Calculated properties

ordered W0.5Mo0.5O3 in P4/nmm, tetragonal (+0.5% isotropic strain within the (001) plane) was studied in DFT (r2SCAN), where its volume equals 14.2 Å3/atom. Within DFT-LDA, MgGeSi2P4 in I-4, tetragonal is found to have a ΔHf of -0.14 eV/atom. Within DFT (PBEsol), Al6Ni2Co in I4/mmm, tetragonal is found to have a volume of 14.9 Å3/atom. Within DFT (PBE), In9Ni4La11 in Cmmm, orthorhombic is found to have a magnetic moment per atom of 0.00 μ_B/atom. Within DFT (r2SCAN), PdRb2F6 in Fm-3m, cubic is found to have a lowest optical-branch frequency at the BZ center (negative for an imaginary mode) of 81.35 1/cm. Within HSE06@PBE, a nanosheet of ordered SnS0.5Se0.5 is found to have a calculated energy band gap of 1.58 eV. Within DFT (PBEsol), CaSnO3 in R-3 is found to have an average electron effective mass of 0.37 m_e. Within DFT (PBEsol), ordered In0.75Ga0.25Se in I422, tetragonal (-2.4% isotropic strain within the (110) plane) is found to have a calculated energy band gap of 0.00 eV. Re2S2SeTe in P3m1, trigonal was studied in rVV10, where its ΔHf equals -0.09 eV/atom. Within SevenNet-0 (machine-learned potential), ordered In0.5Al0.5P in P-4m2, tetragonal (ε_[001] = -0.5%, uniaxial) is found to have an energy relative to the unstrained structure of 0.118 meV per atom and a uniaxial stress (tension positive) of -0.322 GPa. InLiO2 in P4/nmm, tetragonal was studied in DFT-LDA, where its VRH shear modulus G equals 44.60 GPa, its aggregate Young's modulus Y (VRH) equals 118.8 GPa, its C11 equals 174.0 GPa, its C12 equals 65.32 GPa and its C13 equals 86.68 GPa. Within AM05, Cu2O in Pn-3m is found to have a lowest optical-branch frequency at the BZ center (negative for an imaginary mode) of 68.13 1/cm. GaIn2P3 in I-4m2, tetragonal (-1% isotropic strain within the (110) plane) was studied in DFT (PBEsol), where its directionally averaged hole effective mass (harmonic mean) equals 0.147 m_e, its energy relative to the unstrained structure equals 1.596 meV per atom and its average in-plane stress (tensile positive) equals -1.062 GPa. Within DFT (r2SCAN), ScYSi2O7 in C2, monoclinic is found to have an average electron effective mass of 1.92 m_e. ordered ZnS0.6Se0.4 in R3m, rhombohedral was studied in DFT (PBEsol), where its average electron effective mass equals 0.14 m_e. Within DFT (r2SCAN), Ag6O2ClBr in P4/mmm, tetragonal (remark: doubtful) is found to have a density of electronic states g(E) within roughly 0.2 eV on either side of the Fermi level of 0.087 states/eV per atom. MnInO3 in P6_3/mmc, hexagonal (treated as non-magnetic) was studied in DFT (r2SCAN) (remark: doubtful: it includes the strain energy of another functional's geometry), where its energy difference ΔE with respect to the ferromagnetically initialised state equals 2264 meV per Mn atom. Within MACE-MPA-0+D3(BJ) (machine-learned potential), AsTaO4 in Pnna, orthorhombic is found to have a volume of 13.5 Å3/atom. ordered Nb0.5Ta0.5 in P4/mmm, tetragonal (with the lattice vectors of HfTa) was studied in AM05 (remark: without LO-TO splitting), where its top zone-centre optical mode equals 153 1/cm. Within PET-OMat-S (machine-learned potential), Ga3PAsSb in Cm, monoclinic is found to have a ΔHf of -0.27 eV/atom. Within DFT (PBE), Nb2Hf3N5 in R-3m, rhombohedral is found to have a volume of 11.3 Å3/atom. NbW2MoS8 in P3m1 (+1.6% biaxial strain in the (0001) plane) was studied in r²SCAN+rVV10 (remark: doubtful), where its density of electronic states g(E) within roughly 0.4 eV on either side of the Fermi level equals 0.183 states/eV per atom. Within r²SCAN+rVV10, 3C-SiC in F-43m, cubic (remark: doubtful: it includes the strain energy of another functional's geometry) is found to have a ΔHf of -0.36 eV/atom. Experimentally, it has a formation enthalpy of -65.3 kJ/mol (β, cubic, 298 K). Within LAK, SnSrNb2O6 in P4/mmm is found to have a calculated energy band gap of 0.00 eV. Within DFT (PBE), wurtzite ZnO (ε_[0001] = +0.5%, uniaxial) is found to have an energy relative to the unstrained structure of 0.111 meV per atom and a uniaxial stress (tension positive) of 0.706 GPa. Within r²SCAN+D3(BJ), TiCa2SiO6 in Fm-3m, cubic is found to have a volume of 10.1 Å3/atom. Experiment gives it a volume of 10.17 Å³/atom (diffraction). Within DFT (r2SCAN), AlNi in C2/m, monoclinic (-2% isotropic strain within the (010) plane) is found to have a distance from Ni to its farthest first-shell neighbor of 2.758 angstrom and an ε⊥ (normal to the (010) plane) of 2.053 %. Within r²SCAN+rVV10, RhRu in P3m1, trigonal is found to have a density of electronic states g(E) within roughly 0.2 eV on either side of the Fermi level of 1.033 states/eV per atom. Within DFT-LDA, Ge2In2STe4 in Cm, monoclinic (P = 4 GPa) is found to have a density of electronic states g(E) within roughly 0.2 eV on either side of the Fermi level of 0.325 states/eV per atom. cubic CdTe (+0.5% isotropic strain within the (110) plane) was studied in DFT (PBEsol), where its volume equals 34.4 Å3/atom. As measured, unstrained CdTe (F-43m) has a volume of 34.01 Å³/atom (diffraction). Be2HgCdS4 in P3m1, trigonal was studied in PBE+D3, where its calculated lowest direct bandgap equals 1.186 eV. Within WC, LuLi2 in Fd-3m, cubic is found to have a density of electronic states g(E) within roughly 0.2 eV on either side of the Fermi level of 0.809 states/eV per atom, a VRH shear modulus G of 14.51 GPa, an aggregate Young's modulus Y (VRH) of 37.34 GPa, a C11 of 48.99 GPa, a C12 of 19.22 GPa and a C44 of 14.27 GPa.